compound & symmetry & theory & result \\
\hline
Ca$_{2}$BeF$_{6}$ & #15 & an estimate of Ce³⁺'s light (PBEsol ΔSCF and a learned potential's force constants, scaled to measurement) & estimated Ce³⁺ 5d–4f photoluminescence (PL) energy 3.83 eV \\
BaSrTe2 & R-3m & G₀W₀@r2SCAN (with r2SCAN's spin-orbit coupling added) & computed G0W0+SOC direct band gap 3.44 eV; computed E$_{g}$,dir − E$_{g}$ (G0W0+SOC) 0.62 eV \\